indium oxybromide (Pmmn) | HSE06+D3 | theoretical energy gap: 3.41 eV
sodium tantalum telluride NaTaTe2 (P2_1/m) | HSE06 hybrid DFT | theoretical energy gap: 0.00 eV
potassium trichlorocuprate(I) (Cmcm) | rev-vdW-DF2 | theoretical energy gap: 2.09 eV
ordered Ba0.5Sr0.5Al2 (Imm2) | r2SCAN meta-GGA | theoretical energy gap: 0.00 eV
barium mercury cadmium sulfide BaHg2CdS4 (I222) | HSE06 hybrid DFT | theoretical energy gap: 2.37 eV
Ga2UO6 (P-31m) | r2SCAN+rVV10 | theoretical energy gap: 1.71 eV
RbOH (Pnma) | r2SCAN meta-GGA | theoretical energy gap: 4.33 eV
cesium lanthanum rhodium arsenide CsLaRh4As4 (P4mm) | r2SCAN+rVV10 | theoretical energy gap: 0.00 eV
rock-salt MgSe (Fm-3m) | r2SCAN meta-GGA | theoretical energy gap: 2.47 eV [expt.: MgSe (zinc blende, F-43m): band gap = 4.05 eV (300 K)]
intermetallic MgPdPt (Cmmm) | r2SCAN meta-GGA | theoretical energy gap: 0.00 eV
Sr2LuSbO6 (C2/m) | r2SCAN meta-GGA | theoretical energy gap: 4.35 eV
o-phosphorus pentoxide | DD-r2SCANH | theoretical energy gap: 10.47 eV [expt.: P2O5 (amorphous): optical gap = 8.6 eV (UV absorption edge)]
AcPtSn (I41md) | r2SCAN+rVV10 | theoretical energy gap: 0.00 eV
GaAlPSe (R-3m) | optB86b-vdW | theoretical energy gap: 1.12 eV
Ga2HfZrSe2 (P4mm) | r2SCAN+rVV10 | theoretical energy gap: 0.00 eV
LuPS4 (P-1) | HSE06 hybrid DFT | theoretical energy gap: 3.04 eV
wittichenite (BiCu3S3) | HSE06 hybrid DFT | theoretical energy gap: 1.60 eV [expt.: band gap = 1.2 eV (wittichenite)]
calcium thorium silicide CaThSi2 (Pmmn) | r2SCAN+rVV10 | theoretical energy gap: 0.00 eV
pretulite (scandium phosphate) | DD-r2SCANH | theoretical energy gap: 8.23 eV [expt.: optical gap = 7.0 eV (single crystal, excitonic)]
Be4GaAsTe4 (Imm2) | r2SCAN+rVV10 | theoretical energy gap: 1.96 eV
intermetallic YPdCu4 (P-6m2) | r2SCAN meta-GGA | theoretical energy gap: 0.00 eV
chalcopyrite copper gallium sulfide (I-42d) | HSE06 hybrid DFT | theoretical energy gap: 2.14 eV [expt.: band gap = 2.47 eV (295 K, E0(A) transition)]
rock-salt ThC (Fm-3m) | HSE06 hybrid DFT | theoretical energy gap: 0.00 eV [expt.: band gap = 0 eV (a metal, no gap)]
TlGaO2 (R32) | HSE06 hybrid DFT | theoretical energy gap: 3.32 eV